Calculated properties

Lu2Sc2Ni2C5 [Pmm2] was studied in r²SCAN, where its atomic volume equals 12.5 A^3/atom.
TaNSe [P4/nmm] was studied in r²SCAN+rVV10, where its atomic volume equals 16.3 A^3/atom.
Within PBE+U, orthorhombic BiFeO3 (bismuth ferrite) [No. 55] is found to have an atomic volume of 13.6 A^3/atom. As measured, BiFeO3 (R3c) has a volume of 12.40 Å³/atom (10 K, diffraction).
Within r²SCAN, orthorhombic OsTaGe [No. 62] is found to have an atomic volume of 15.5 A^3/atom.